DFT results

| compound | symmetry | system | theory | remark | result | expt. |
|---|---|---|---|---|---|---|
| orthorhombic Ta2VRu3B3 | Pmma, no. 51 | - | PBE | - | formation energy from the elements -0.55 eV/atom | - |
| hexagonal Ni3Ge2 | P-6m2, no. 187 | - | PBEsol | - | average DOS within approximately ±0.2 eV of the Fermi level 0.471 states/eV per atom | - |
| tetragonal Sc4AlN5 | I4/mmm, no. 139 | P = 10 GPa | HSE06 | - | computed bandgap energy 0.98 eV | - |
| rhombohedral Li4Co3NiO8 | R-3m, no. 166 | - | PET-OMat-S (machine-learned potential) | - | mean atomic volume 8.3 A^3/atom | - |
| monoclinic Mg4SSe3 | Pm, no. 6 | -3.6% uniaxial deformation along [001] | vdW-DF-cx | - | mean atomic volume 25.8 A^3/atom | - |
| β-HgS | F-43m | - | r²SCAN | - | incompressibility 58 GPa | HgS (phase not stated): bulk modulus = 68.6 GPa |
| monoclinic W4S5Se3 | Pm, no. 6 | +3% (001) biaxial strain | HSE06@PBE | - | computed direct band gap 1.597 eV | - |
| hexagonal MoNbS4 | P-6m2, no. 187 | - | PET-OMAD-S (machine-learned potential) | doubtful: it includes the strain energy of another functional's geometry | formation energy from the elements -1.04 eV/atom | - |
| Ni2V3SbO8 | C2 | - | PBE+U | - | cell length a 10.46 angstrom; lattice constant b 6.040 angstrom; c-axis length 6.354 angstrom; cell angle beta (conventional cell) 123.4 ° | - |
| BO2N | Pmm2 | - | PBE+D3 | doubtful: it includes the strain energy of another functional's geometry | formation energy from the elements -0.68 eV/atom | - |
| Co21B6Sb2 | Fm-3m | - | PBE | - | formation energy from the elements -0.18 eV/atom | - |
| Nb3Mo3PtAl | R3 | -1% uniaxial strain along [0001] | RPBE+SOC | - | average DOS within approximately ±0.2 eV of the Fermi level 1.160 states/eV per atom | - |
| tetragonal NaAlH4 | I41/a, no. 88 | -4.5% (001) biaxial strain | PBE+D3 | - | mean atomic volume 10.5 A^3/atom | unstrained NaAlH4 (I41/a): volume = 11.92 Å³/atom (diffraction) |
| monoclinic Hf3S2Se2Te2 | C2/m, no. 12 | - | r²SCAN+rVV10 | doubtful: it includes the strain energy of another functional's geometry | formation energy from the elements -1.45 eV/atom | - |
| triclinic TaVO5 | P1, no. 1 | lattice parameters set to TaNbO5 values | PBE | doubtful | m_h* (harmonic average over directions) 2.323 m_e | - |
| trigonal ScInGaN3 | P3m1, no. 156 | +0.75% uniaxial deformation along [1-100] | PBE | without LO-TO splitting | top zone-centre optical mode 641 1/cm | - |
| Cd2PI | P3m1 | -1.6% biaxial strain in the (0001) plane | LDA | - | strain energy 5.254 meV/atom; average in-plane stress (σ_xx + σ_yy)/2 (tensile > 0) -1.791 GPa | - |
| trigonal Sn2GeTe3 | P-3m1, no. 164 | - | HSE06@PBE | - | computed direct band gap 0.358 eV | - |
| monoclinic HfZrTiN3 | C2/m, no. 12 | +1% (001) biaxial strain | PET-OMat-S (machine-learned potential) | - | mean atomic volume 11.3 A^3/atom | - |
| Na3AsSe3 | P213 | +1.2% biaxial strain in the (001) plane | PBEsol | - | m_e* 2.66 m_e | - |
| tetragonal Ca2BiTaO6 | I4/m, no. 87 | P = 8 GPa | LDA | - | relative change in volume ΔV/V_0 -4.777 % | - |
| hexagonal GaAs | P63/mmc, no. 194 | - | PBE | - | density of states at the Fermi level 0.458 states/eV per atom | - |
| tetragonal CoZnO2 | P-4m2, no. 115 | - | PBE | - | net magnetic moment μ 0.00 μB/atom | - |
| NbW3Si8 | Cmmm | +2% uniaxial strain along [010] | MACE-MPA-0 (machine-learned potential) | - | strain energy 9.393 meV/atom; stress along the uniaxial loading direction (positive for tension) 10.81 GPa | - |
| trigonal HfZr2S5Se | P3m1, no. 156 | - | HSE06 | - | computed direct band gap 1.816 eV | - |
| PtAsF | - | sheet | PBEsol | doubtful | ionization potential (IP) 6.09 eV | - |
| Cu2SSe | P3m1 | -1% biaxial strain in the (0001) plane | PET-OMat-S (machine-learned potential) | - | mean atomic volume 18.3 A^3/atom | - |
| L12 Ni3Pd | Pm-3m | - | PBEsol | doubtful | average DOS within approximately ±0.2 eV of the Fermi level 1.607 states/eV per atom; ⟨v_F⟩ 2.341 10⁵ m/s | - |
| BaSrTi2O6 | P4mm | - | PBEsol | - | formation energy from the elements -3.25 eV/atom | - |
| rhombohedral BaSrO2 | R-3m, no. 166 | -4.5% (0001) biaxial strain, out-of-plane dimension fixed | PBE | - | m_e* 0.48 m_e | - |
| trigonal Al8Te3Se3S2 | P3m1, no. 156 | - | HSE06@PBE | - | computed direct band gap 1.820 eV | - |
| CrB4 | Immm | +3% biaxial strain in the (010) plane | PBEsol | - | average DOS within approximately ±0.2 eV of the Fermi level 0.121 states/eV per atom; strain energy 30.21 meV/atom; average in-plane stress (σ_xx + σ_yy)/2 (tensile > 0) 21.52 GPa | - |